1. YTe2 (#129): r2SCAN meta-GGA atomic volume 29 Å³/atom
2. BaSiTe3 (#2): MS-PBEl atomic volume 40 Å³/atom
3. BaSb2O6 (#123), (001)-plane biaxial strain: +2%: MS1 atomic volume 15 Å³/atom [measured: unstrained BaSb2O6 (P-31m): volume = 15.59 Å³/atom (294 K, diffraction)]
4. Fe8CoNi3 (#12): DFT (PBEsol) atomic volume 11 Å³/atom